First-principles data

| crystal | symmetry | case | method | remark | result | measured |
|---|---|---|---|---|---|---|
| D03-ordered triiron aluminide | - | - | rVV10 | - | c33 215 GPa; c44 144 GPa; c66 144 GPa | C44 = 138 GPa (sound velocities) |
| Zn2MoO4(TeO3) | P2_1 | using the r²SCAN-relaxed structure | r2SCANh | - | calculated min. direct gap 4.62 eV | - |
| K2Sn2S5 | C2/c | r2SCAN+rVV10 optimized structure | mTASK | - | calculated min. direct gap 2.74 eV | - |
| KBiSe2 | R-3m | on the r2SCAN+rVV10 structure | B3LYP | - | calculated min. direct gap 2.49 eV | KBiSe2 (alloy, Fm-3m): band gap = 0.84 eV (diffuse reflectance) |
| CrB-type yttrium monosilicide | - | - | PBE+D3 | - | lattice parameter along the a axis 4.234 Å; lattice constant b 10.441 Å; c lattice constant 3.798 Å | a = 4.251, b = 10.526, c = 3.826 Å (on the paper's own axes) |
| HfAu3 | Pmmn | using the r²SCAN-relaxed structure | RPA | - | enthalpy of formation -0.46 eV atom⁻¹ | - |
| potassium lutetium double tungstate (KLuW2O8) | C2/c | - | r2SCAN0 | - | calculated E_gap 6.26 eV | - |
| SmCrO3 | Pnma | - | r2SCAN+D3 | 4f moments left out | spin moment at the Cr site 2.33 Bohr magnetons | - |
| C15 HfV2 | - | - | PBE+D3 | - | bulk modulus 155 GPa | bulk modulus = 117 GPa (sound velocity) |
| GdPd | Cmcm | - | LDA | - | lattice parameter along the a axis 3.674 Å; lattice constant b 10.405 Å; c lattice constant 4.451 Å | a = 3.736, b = 10.55, c = 4.548 Å (diffraction, on the paper's own axes) |
| BaTiSi3O9 | P-6c2 | - | r2SCAN+D3 | - | rigidity modulus μ of the isotropic aggregate 61.8 GPa; polycrystalline Young's modulus E 159 GPa; Poisson's ratio (polycrystalline average) 0.285; c11 199 GPa; c12 71.1 GPa; c13 86.3 GPa | - |
| Bi12GeO20 | I23 | - | SCAN | - | rigidity modulus μ of the isotropic aggregate 34.4 GPa; polycrystalline Young's modulus E 87.5 GPa; Poisson's ratio (polycrystalline average) 0.270; c11 129 GPa; c12 30.7 GPa; c13 30.7 GPa | shear modulus = 34.95 GPa (cubic, single crystal, 295 K, Hill average of single-crystal constants, adiabatic, resonance), Young's modulus = 82 GPa, Poisson's ratio = 0.28, C11 = 128 GPa (single crystal, 300 K), C12 = 29.42 GPa (single crystal, 300 K) |
| Cs2HgSn3S8 | P2_12_12_1 | r2SCAN+rVV10 optimized structure | TASK | - | calculated min. direct gap 2.71 eV | band gap = 2.72 eV (orthorhombic) |
| SrMgSnSe4 | Fdd2 | r2SCAN+rVV10 optimized structure | mBJ | - | calculated min. direct gap 2.72 eV | - |
| KZn4(BO3)3 | P2/c | - | PBE0 | - | calculated min. direct gap 5.49 eV | - |
| Mg2Si | Fm-3m | - | PBE | - | enthalpy of formation -0.16 eV atom⁻¹ | formation enthalpy = -67 kJ/mol |
| sapphire (aluminum(III) oxide) | - | - | rev-vdW-DF2 | - | c33 464 GPa; c44 140 GPa; c66 156 GPa | C33 = 497 GPa (sapphire, 293 K), C44 = 145 GPa (sapphire, single crystal), C66 = 167 GPa (trigonal, single crystal) |
| GdFe3(BO3)4 | R32 | - | BEEF-vdW | - | V/N 10.4 A^3/atom | volume = 9.87 Å³/atom (297 K, diffraction) |
| europium manganite (EuMnO3) | Pnma | - | optB86b-vdW | - | V/N 11.1 A^3/atom | volume = 11.67 Å³/atom (diffraction) |
| zircon lutetium vanadate | - | - | HSE06 | - | V/N 12.8 A^3/atom | volume = 12.80 Å³/atom (298 K, diffraction) |
| half-Heusler MnNiSb | F-43m | - | LDA | - | longitudinal velocity of sound 5.17 km s⁻¹; transverse sound velocity 2.65 km s⁻¹; ΘD 351 K | Debye temperature = 312 K (bulk, from wave vector dependent scattering, inelastic neutron scattering) |
| NaCl-type rubidium iodide | - | - | PBEsol, Reuss's bound at 300 K, on the crystal relaxed again in that | - | bulk modulus 9 GPa | bulk modulus = 11.1 GPa (298 K, adiabatic) |
| Rh2VSn | I4/mmm | - | vdW-DF-cx | - | V/N 14.9 A^3/atom | volume = 15.04 Å³/atom (diffraction) |
| Sr2Si5N8 | Pmn21 | - | MS2 | - | enthalpy of formation -1.23 eV atom⁻¹ | - |